{"compound": "W (110) surface", "system": "film thickness 11.2 Å", "method": "DFT-PBEsol", "density of states within about 0.2 eV of the Fermi energy [states/eV per atom]": 0.691}
{"compound": "MgO (magnesium oxide)", "system": "(001) surface, film thickness 10.5 Å", "measured": "surface energy = 1.2 J/m² (rock-salt, (001) face)", "method": "DFT-PBE", "remark": "doubtful: it includes the strain energy of another functional's geometry", "surface energy γ [J/m2]": 0.81}
{"compound": "ordered SnS0.25Se0.5Te0.25", "space_group": "Pm, no. 6", "method": "HSE06@PBE", "calculated band gap [eV]": 0.91}
{"compound": "IrPt intermetallic", "space_group": "R-3m, no. 166", "system": "neutral Pt-on-Ir antisite, periodic cell with 32 atoms", "method": "DFT (r2SCAN)", "average nearest-neighbor outward relaxation at the defect site [angstrom]": 0.022, "displacement d_max of the most displaced host atom [angstrom]": 0.030}
{"compound": "CoCu intermetallic", "space_group": "C2/m, no. 12", "system": "(100) surface, film thickness 10.1 Å", "method": "vdW-DF-cx", "net spin moment [μ_B/atom]": 0.80}
{"compound": "IrCo3GeSi3", "space_group": "R3", "system": "Ru substituting for Ir, 1 in 4", "method": "DFT-PBEsol", "unit-cell parameter a [angstrom]": 6.377, "c lattice constant [angstrom]": 7.907, "average distance from the dopant site to its 13 nearest neighbors [angstrom]": 2.603, "change in average atomic volume [%]": -0.161}
{"compound": "NiCu2 intermetallic", "system": "(111) slab, ~13 Å thick, outermost Cu replaced by Pt", "method": "DFT-PBE", "work function Φ [eV]": 5.54}
{"compound": "ordered Hf0.5Ti0.5O2 (100) surface", "space_group": "C2/m, no. 12", "system": "film thickness 15.4 Å", "method": "r²SCAN+rVV10", "electron affinity χ [eV]": 3.61}
{"compound": "Si3CGe2", "space_group": "P3m1", "system": "neutral Cu interstitial, 36-atom cell, from the pure elements", "method": "rev-vdW-DF2", "remark": "doubtful: it includes the strain energy of another functional's geometry", "E_f [eV]": -0.79}
{"compound": "Zr2TiN3 (zirconium titanium nitride)", "space_group": "P-3m1, no. 164", "system": "(10-10) surface, film thickness 10.9 Å", "method": "DFT-PBE", "density of states within about 0.2 eV of the Fermi energy [states/eV per atom]": 0.386}
{"compound": "Zr2N2S", "space_group": "C2/m, no. 12", "system": "with +2.4% equibiaxial strain applied parallel to (11-20)", "measured": "Zr2N2S (P63/mmc): optical gap = 2.9 eV (film, nanostructure, 99 nm, ellipsometry)", "method": "revPBE", "calculated width of the largest electronic gap close to E_F [eV]": 0.613, "calculated HOMO-LUMO energy gap ΔE_HL [eV]": 0.613}
{"compound": "CdHgZnTe3", "space_group": "Imm2", "method": "PBE+D3(BJ)", "remark": "doubtful: it includes the strain energy of another functional's geometry", "heat of formation [eV atom⁻¹]": -0.24}
{"compound": "Nb", "space_group": "Im-3m", "system": "V substituting for Nb, 1 in 32", "method": "DFT-PBEsol", "remark": "doubtful", "substitution energy [eV]": 0.22}
{"compound": "ordered Mg0.5Cd0.25Zn0.25O", "space_group": "P3m1, no. 156", "method": "MACE-MPA-0 (machine-learned potential)", "remark": "without LO-TO splitting", "top zone-centre optical mode [1/cm]": 567}
{"compound": "AlB2P2As (11-20) surface", "space_group": "P3m1, no. 156", "system": "film thickness 6.7 Å", "method": "DFT (r2SCAN)", "remark": "doubtful: it includes the strain energy of another functional's geometry", "surface energy γ [J/m2]": 0.69}
{"compound": "NbW3Se8 (niobium tungsten selenide)", "space_group": "Pmm2, no. 25", "method": "DFT-PBEsol", "density of states within about 0.4 eV of the Fermi energy [states/eV per atom]": 0.293}